Calculated properties

crystal, space group, system, lab value, method, result
AgMg2Pd, "P4/mmm, tetragonal", -, -, r²SCAN, average volume per atom 17 Å^3/atom
CrB-type tantalum monoboride(041) surface, -, -, TaB (Cmcm): work function = 2.9 eV, r²SCAN, E_vac − EF 4.7 eV
NaAlPH, P3m1, (01-13) surface, -, r²SCAN, E_surf 0.8 J m⁻²
MnNaO6WY, "P2_1, monoclinic", -, -, r²SCAN, net magnetic moment μ 0.0 μB per atom
ordered GeTe0.75S0.25, "P2/c, monoclinic", -, -, G0W0 with spin-orbit coupling, calculated band gap Eg 0.6 eV
MnSnTeO6, P321, -, -, r²SCAN+U, calculated band gap Eg 1.1 eV
hexagonal GaMnNi(10-13) surface, -, -, -, r²SCAN, E_surf 1.6 J m⁻²
S4SiSr2, "P2_1/m, monoclinic", -, "optical gap = 4.35 eV (roughly, the onset of absorption, at an unstated temperature, by diffuse reflectance, on a powder), band gap = 4.35 eV (monoclinic P21/m, powder, diffuse reflectance)", HSE, calculated minimum vertical gap between the valence and conduction bands 4.17 eV; calculated band gap including spin-orbit coupling 3.96 eV